Computed values

## hexagonal O2 S1 Sc2 (P6₃/mmc, #194)
r2SCAN results
formation energy per atom: -3.3 eV/atom
measured: formation enthalpy -1828 kJ/mol, or -3.789 eV/atom (hexagonal, 298 K)

## tetragonal Co1 Ti2 (I4/mcm, #140)
PBEsol results
formation energy per atom: -0.3 eV/atom

## orthorhombic O4 Rh1 V1 (Cmm2, #35)
r2SCAN results
formation energy per atom: -1.8 eV/atom

## CsPSO6 (P21)
r2SCAN+rVV10 results
formation energy per atom: -2.0 eV/atom

## MoZnB (Cmcm)
r2SCAN results
formation energy per atom: -0.3 eV/atom

## monoclinic Ca2 Fe1 Ir1 O6 (P2₁/c, #14)
r2SCAN results
formation energy per atom: -2.1 eV/atom

## zinc-blende GaP (F-43m, #216)
HSE06 results
formation energy per atom: -0.5 eV/atom
measured: formation enthalpy -103.2 kJ/mol (298 K, tin solution calorimetry)

## Na3WBr6 (R-3)
r2SCAN+rVV10 results
formation energy per atom: -1.2 eV/atom